crystal	space group	system	theory	result	experimental value
johannsenite (CaMnSi₂O₆)	-	-	r²SCAN	volume 11.5 A^3/atom	volume 11.48 Å³/atom (diffraction)
triclinic Cu₂ZnSiTeSe₃	P1	-	r²SCAN	ΔE_f -0.41 eV/atom	-
trigonal Sr₂In₃Al	P3m1	-	r²SCAN	volume 28.7 A^3/atom	-
orthorhombic TiCoSi	Pnma	-	r²SCAN	G 106 GPa; E-modulus 267 GPa	-
tetragonal barium dioxide	I4/mmm	(001) slab	the study of adsorption in HSE06 (starting from r2SCAN's structures)	F adsorption energy (HSE06) 0.71 eV	-
monoclinic Zn₁₆Hf₇NbO₃₂	C2/m	-	r²SCAN	ΔE_f -2.44 eV/atom	-
Mg2GaSbO6	R3	-	a hybrid's calculation of manganese's light (HSE06 ΔSCF on r2SCAN+U's structure, scaled to measurement)	luminescence energy of divalent manganese 1.78 eV	-
orthorhombic Nd₂InTe	Cmcm	(010) slab	r2SCAN+rVV10	surface formation energy 0.55 J/m2	-